First-principles data

With MS0, we obtain for InAlO2 (P63/mmc) a volume of 11.7 Å³/atom.
With DFT-PBEsol, we obtain for CaCoMnGe₂ (I-4m2) (+0.5% isotropic strain within the (001) plane) a lattice constant a of 3.946 Å, a lattice constant c of 10.45 Å, a density of 6.109 g/cm³, a mean distance to the nearest neighbour of 2.507 Å, a shortest distance from Co to its first shell of neighbours of 2.363 Å and a longest distance from Co to its first shell of neighbours of 2.363 Å.
With r2SCAN+rVV10, we obtain for NiCo₄ (I4/m) a net moment of 1.60 μB/atom.
Calculations on ScAgTe₂ (R3m) with DFT-r2SCAN (remark: doubtful: it includes the strain energy of another functional's geometry) yield an energy of formation of -0.94 eV/atom.
Calculations on Zr2Ni2Sn (Cmmm) (+1.5% biaxial strain in the (010) plane, other dimensions held) with DFT-HSE06 (remark: without LO-TO splitting) yield a top optical phonon of 239 cm-1.
With HISS+SOC, we obtain for ordered AlAs₀.₅P₀.₂₅Sb₀.₂₅ (I-4) a theoretical smallest direct gap of 1.900 eV and a hole mass (harmonic mean over directions) of 0.289 m_e.
Calculations on rutile-type RuO₂ (+1% isotropic strain within the (110) plane) with DFT-r2SCAN yield a volume of 10.5 Å³/atom. As measured, unstrained RuO2 (P42/mnm) has a volume of 10.46 Å³/atom (diffraction).
With OFR2, we obtain for Mg2SiS4 (Fd-3m) a volume of 18.4 Å³/atom.